We ran DFT-HSE06 on monoclinic BiO2 (C2/c) and found that its computed direct band gap is 1.72 eV. Experimentally, it has an optical gap of 2.0 eV (monoclinic, powder, UV-Vis diffuse reflectance).

We ran PBE+U on orthorhombic Sr2Ca2Mn3O9 (Imm2) and found that its cell volume per atom is 12.8 Å^3/atom.

When cubic BaF2 (Fm-3m) is calculated with DFT-r2SCAN, the cell volume per atom is 19.8 Å^3/atom. As measured, it has a volume of 19.86 Å³/atom (diffraction).

When monoclinic NbGaSi (C2/c) is calculated with DFT-r2SCAN, the total magnetic moment per atom is 0.00 μB per atom.